First-principles data

At the DFT (r2SCAN) level, Sc₄As₃S [Cmmm, no. 65] shows a volume of 19.8 Å³ per atom.
In experiments on Zn2SiO4 (R-3) at ambient pressure, the volume is 12.52 Å³/atom (diffraction). According to DFT (r2SCAN), Zn₂SiO₄ [I4̄2d, no. 122] (external pressure of 9 GPa) has a volume of 10.7 Å³ per atom.
According to hybrid DFT (HSE06), Ti₂NbV₂Fe [C2/m, no. 12] (under biaxial strain of -4.5% in the (100) plane) has a volume of 14.1 Å³ per atom.
At the MACE-MPA-0 (machine-learned potential) level, double perovskite Sr₂AlTaO₆ [Fm3̄m, no. 225] (external pressure of 4 GPa) shows a volume of 11.9 Å³ per atom.